Calculated properties

Within PBE+D3(BJ), an ultrathin sheet of α-magnesium dichloride (number of layers: 3) is found to have an E_vac − E_CBM of 2.3 eV. Within DFT (LDA), the (1 0 0) surface plane of HfTiO₄ (hafnium titanate) (I-4m2) (9.7-Å-thick slab) is found to have an E_vac − E_CBM of 4.3 eV. Within PW91, the (10-10) surface of wurtzite InN (P63mc) (6.2 Å film) is found to have an E_vac − E_CBM of 4.6 eV. Measurements on InN (P63mc) find an electron affinity of 5.8 eV (approximate). The (1 0 0) surface plane of Ga₃AsSb₂ (I-4m2) (4.2-Å-thick slab) was studied in DFT (LDA), where its E_vac − E_CBM equals 4.3 eV. Within r2SCAN+D3(BJ), a sheet of Mo3WS4Se4 (R3m) (2 layers) (remark: doubtful) is found to have an E_vac − E_CBM of 3.8 eV. The (11-20) surface of Mg2CdZnO4 (P3m1) (6.6 Å film) was studied in PBE0@PBE, where its E_vac − E_CBM equals 3.2 eV. Within PW91, the (100) surface of In2GaPAs2 (Imm2) (8.4 Å film) is found to have an E_vac − E_CBM of 4.1 eV. The (001) surface of HfZrO4 (P21/m) (14.3 Å film) was studied in revPBE (remark: doubtful: the cells may differ in a second way, such as a distortion that only some of them made, so their differences needn't come from the stated change), where its E_vac − E_CBM equals 2.1 eV. Within DFT (r2SCAN), the (1 0 0) surface plane of Ga₂AlSbAs₂ (I-4m2) (4.1-Å-thick slab) is found to have an E_vac − E_CBM of 3.8 eV. The (11-20) surface plane of anti-CdCl2-type caesium oxide (18.6-Å-thick slab) was studied in DFT-PBEsol, where its E_vac − E_CBM equals 1.4 eV. When Cs2O (R-3m) is measured, the electron affinity is 0.6 eV (approximate). Within DFT-PBEsol, the (10-10) surface plane of wurtzite silicon carbide (8.0 Å slab, dangling bonds saturated with H) is found to have an E_vac − E_CBM of 2.2 eV. Within DFT-PBE, the (11-20) surface of MgZnO2 (P3m1) (6.6 Å film) is found to have an E_vac − E_CBM of 3.6 eV. An ultrathin sheet of Cd₄I₃Br₃Cl₂ was studied in DFT (LDA) (remark: doubtful), where its E_vac − E_CBM equals 3.9 eV. An ultrathin sheet of BP (boron phosphide) (Fmm2) (number of layers: 3) was studied in DFT (LDA), where its E_vac − E_CBM equals 4.8 eV. Within DFT-PBE, the (0001) surface plane of alpha-quartz silicon dioxide (5.5-Å-thick slab) is found to have an E_vac − E_CBM of 4.9 eV. Measurements on SiO2 (amorphous) find an electron affinity of 0.9 eV (300 K, approximate). Within DFT-PBEsol, the (11-20) surface of Cs2PtC2 (P-3m1) (11.5 Å film) is found to have an E_vac − E_CBM of 0.7 eV. The (11-20) surface of BeGeAs2 (R3m) (3.9 Å film) was studied in DFT-PBE, where its E_vac − E_CBM equals 4.4 eV. Within HSE06@PBE, the (100) surface of GaNbO4 (I-4m2) (7.6 Å film) is found to have an E_vac − E_CBM of 3.5 eV. Within PBE+D3(BJ), the (0 1 0) surface plane of InAlB₂Sb₄ (Cm) (6.1-Å-thick slab) is found to have an E_vac − E_CBM of 3.9 eV. Within PBE+D3(BJ), the (1 1 0) surface plane of Mg₃ZnO₄ (P4/mmm) (6.4-Å-thick slab) is found to have an E_vac − E_CBM of 2.3 eV. Within DFT (r2SCAN), the (0 0 1) surface plane of rock-salt silver(I) chloride (Fm-3m) (11.2-Å-thick slab) is found to have an E_vac − E_CBM of 4.2 eV. Experiment gives AgCl (Fm-3m) an electron affinity of 3 eV. Within vdW-DF-cx, the (11-20) surface of Ga3As2Sb (P3m1) (8.2 Å film) is found to have an E_vac − E_CBM of 4.1 eV. Within r2SCAN+D3(BJ)-ATM, the (001) surface of GeSiN2O (P21) (14.4 Å film) is found to have an E_vac − E_CBM of 3.4 eV. An ultrathin sheet of HfS₃ (hafnium trisulfide) (P2₁/m) (1-layer slab) was studied in PBE0@PBE, where its E_vac − E_CBM equals 4.1 eV. The (1 1 0) surface plane of rock-salt lead(II) selenide (4.3-Å-thick slab) was studied in DFT-PBEsol, where its E_vac − E_CBM equals 3.3 eV. Experiment gives PbSe (Fm-3m) an electron affinity of 4.2 eV. A sheet of In6Te3Se2S was studied in DFT-PBEsol (remark: doubtful), where its E_vac − E_CBM equals 4.2 eV. Within PBEsol+D3(BJ), the (0 0 1) surface plane of B1 calcium telluride (12.6-Å-thick slab) is found to have an E_vac − E_CBM of 3.1 eV. In experiments on CaTe (Fm-3m), the electron affinity is 3.53 eV (temperature dependence of conductivity and thermionic emission). Within SCAN, the (0 0 1) surface plane of scheelite-type lutetium orthovanadate (11.0-Å-thick slab) is found to have an E_vac − E_CBM of 4.9 eV. An ultrathin sheet of SnBeS₂ (Cm) (number of layers: 3) was studied in r2SCAN+D3(BJ) (remark: doubtful), where its E_vac − E_CBM equals 4.6 eV. An ultrathin sheet of BN (boron nitride) (P-6m2) (1-layer slab) was studied in DFT (LDA), where its E_vac − E_CBM equals 1.5 eV. Measurements on BN (cubic, F-43m) find an electron affinity of -0.3 eV. Within hybrid DFT (HSE06), the (1 1 0) surface plane of zinc-blende aluminium phosphide (F-43m) (3.8-Å-thick slab) is found to have an E_vac − E_CBM of 3.5 eV. The (1 0 0) surface plane of Ga₄AlP₅ (Imm2) (5.8-Å-thick slab) was studied in DFT-PBE, where its E_vac − E_CBM equals 5.0 eV.